Calculated properties

At the r2SCAN level, Mg$_2$GeO$_4$ (magnesium orthogermanate) in Imma shows a low-frequency dielectric constant of 9.3.

At the HSE06 + spin-orbit coupling level, Bi$_2$Sr$_2$O$_2$S$_3$ in C2/m shows a Seebeck coefficient at zero doping and 900 K with 1/τ(E) ∝ DOS(E) of 500 uV/K.

At the r2SCAN + spin-orbit coupling level, electrons as charge carriers in MoSeS (molybdenum sulfide selenide) in P$\bar{6}$m2 (remark: The undoped crystal's own electrons and holes change the coefficient by 10 μV/K or more up to 10¹⁸ per cm³ at 600 K and up to 10¹⁹ at 900 K, and the second set's often at heavier doping and lower temperature too. Those values hang on the gap, and on giving electrons and holes the same relaxation time. r2SCAN usually makes a gap too narrow. HSE06 gives these bands a gap of 0.97 eV) shows a max. power factor/τ (T = 300 K) of 8.7 ×10¹⁰ W/(m K² s), a max. power factor/τ (T = 600 K) of 16 ×10¹⁰ W/(m K² s) and a max. power factor/τ (T = 900 K) of 24 ×10¹⁰ W/(m K² s).

In experiments on CsCrF4 (P-62m), the volume is 17.28 Å³/atom (293 K, diffraction). At the r2SCAN+U level, cesium chromium fluoride (CsCrF$_4$) in P$\bar{6}$2m shows a volume per atom of 17.2 A^3/atom.